Calculated properties

Wadsley–Roth Nb₁₂O₃₃W, (100)-plane biaxial strain: -0.5%
functional: r²SCAN
calculated minimum direct energy gap: 2.668 eV

trigonal AlAsIn₅P₅ (space group P3m1)
functional: r²SCANh
calculated minimum direct energy gap: 1.399 eV

trigonal Cu₂LaO₄Y (space group P3̄m1)
functional: SCAN
calculated minimum direct energy gap: 2.952 eV

triclinic Cu₂SSe₃SiZn (space group P1)
functional: rev-vdW-DF2+U
calculated minimum direct energy gap: 1.396 eV

tetragonal In₃NaSb₂Te₂ (space group P4̄m2)
functional: SCAN+rVV10
calculated minimum direct energy gap: 0.292 eV

monoclinic C₂H₆Hg₂O₆Se₂ (space group C2/c), 6 GPa
functional: DFT-LDA
calculated minimum direct energy gap: 2.027 eV

Ga2TeSe2 (space group P1)
functional: AM05
calculated minimum direct energy gap: 1.186 eV

alpha-AgGaO2 (space group R-3m), +0.75% biaxial strain in the (0001) plane
functional: GGA-PBEsol
calculated minimum direct energy gap: 1.842 eV
lab value: unstrained AgGaO2 (Pna21): band gap 2.2 eV (powder)

C2H4N2Se2 (space group P21/c), at 1 GPa
functional: HSE06+D3
calculated minimum direct energy gap: 2.707 eV

monoclinic Br₂Ga (space group Cm)
functional: DSH
calculated minimum direct energy gap: 4.690 eV

rhombohedral GaInN₇Sc₅ (space group R3m)
functional: HSE
calculated minimum direct energy gap: 2.066 eV

monoclinic Al₄As₃Ga₂P₃ (space group Pm)
functional: HSE06@PBE
calculated minimum direct energy gap: 2.064 eV

CH3F (space group P21/c)
functional: DFT-LDA
calculated minimum direct energy gap: 6.638 eV

monoclinic AlIn₄P₂Sb₃ (space group C2), under +5.4% shear between [001] and [010]
functional: HSE
calculated minimum direct energy gap: 0.860 eV
hole effective mass (harmonic mean over directions): 0.160 m_0

monoclinic Pb₂SeSn₃Te₅Zn (space group Cm)
functional: HSE
calculated minimum direct energy gap: 1.028 eV

TlNaBi2Ti4O12 (space group Amm2)
functional: GGA-PBEsol
calculated minimum direct energy gap: 1.637 eV